Sr2BaP2O8 (R-3m, #166), (0001) in-plane biaxial strain of +4.5%, no out-of-plane cell relaxation
functional: SevenNet-l3i5+D3(BJ) (machine-learned potential)
energy difference ΔE with respect to the unstrained lattice: 29.05 meV/atom
mean biaxial stress (tension positive): 6.803 GPa

Sn3Se2Te (P-3m1, #164), (0001) in-plane biaxial strain of +1.5%, no out-of-plane cell relaxation
functional: PBE
minimum optical phonon frequency ω_min at the Γ point (imaginary modes negative): -58.97 1/cm

NiPO4 (P3121)
functional: MACE-MPA-0 (machine-learned potential)
GH: 17.32 GPa
VRH-averaged elastic modulus E: 42.49 GPa
C11: 48.52 GPa
C12: 19.06 GPa
C13: 15.47 GPa
C33: 38.60 GPa

Ni3Ru3Fe2 (Pmmm, #47), [010] axis strained uniaxially by +1.2%
functional: r2SCAN
net magnetization: 0.99 μB per atom

rhombohedral antimony (R-3m, #166)
functional: PET-OMat-S (machine-learned potential)
GH: 19.62 GPa
VRH-averaged elastic modulus E: 50.34 GPa
C11: 79.65 GPa
C12: 29.93 GPa
C13: 26.86 GPa
C33: 41.53 GPa
observed: shear modulus = 19.8 GPa, Young's modulus = 75.8 GPa, C11 = 99.4 GPa (295 K, quoted from Pace et al.), C12 = 34.5 GPa (single crystal, 295 K), C13 = 29.2 GPa (single crystal, 295 K), C33 = 42.7 GPa (trigonal, single crystal, 298 K, adiabatic)

NbSiC2 (P63mc, #186)
functional: optB88-vdW
electronic density of states near the Fermi level (within about 0.2 eV): 0.423 states/eV per atom

MoZrN2 (P-3m1, #164)
functional: PBEsol
density: 8.255 g/cm³
average nearest-neighbor distance: 2.205 Å
cell parameter a: 2.934 Å
lattice constant c: 5.805 Å
average distance from the Zr site to its 6 nearest neighbors: 2.285 Å

Fe2NF (R-3m)
functional: revPBE
net magnetization: 0.75 μB per atom

bismuth tungstate (Aea2, #41)
functional: PBEsol
hole effective mass (harmonic mean over directions): 4.314 mₑ

cubic inverse perovskite Ca3GeO
functional: PBEsol
volume per atom: 20.5 A^3/atom
observed: volume = 21.14 Å³/atom (diffraction)

orthorhombic tridymite (silica) (C2221, #20), [001] axis strained by +2%, remaining dimensions unchanged
functional: PBE
average nearest-neighbor distance: 1.621 Å
minimum distance from Si to its nearest neighbors: 1.618 Å
maximum first-shell Si–neighbour separation r_max: 1.626 Å

NiZrSi4 (Amm2, #38), under 4 GPa
functional: PBE
volume per atom: 14.2 A^3/atom

ScGe2SbTe5 (P3m1, #156), [11-20] axis strained uniaxially by -0.5%
functional: rev-vdW-DF2
cell parameter a: 4.213 Å
lattice constant c: 17.09 Å
density: 6.025 g/cm³
average nearest-neighbor distance: 2.927 Å
minimum distance from Sc to its nearest neighbors: 2.884 Å
maximum first-shell Sc–neighbour separation r_max: 3.019 Å

BaTiSi3O9 (P-6c2), -1% biaxial strain in the (10-10) plane
functional: PET-OMat-S (machine-learned potential)
energy difference ΔE with respect to the unstrained lattice: 1.846 meV/atom
mean biaxial stress (tension positive): -2.151 GPa

KInSe2 (I-42d), +1% biaxial strain in the (001) plane
functional: PBEsol+D3(BJ)
hole effective mass (harmonic mean over directions): 0.588 mₑ

zinc silicon nitride (P3m1, #156), [1-100] axis strained uniaxially by -1.6%
functional: PET-OMAD-S (machine-learned potential)
minimum optical phonon frequency ω_min at the Γ point (imaginary modes negative): 165.4 1/cm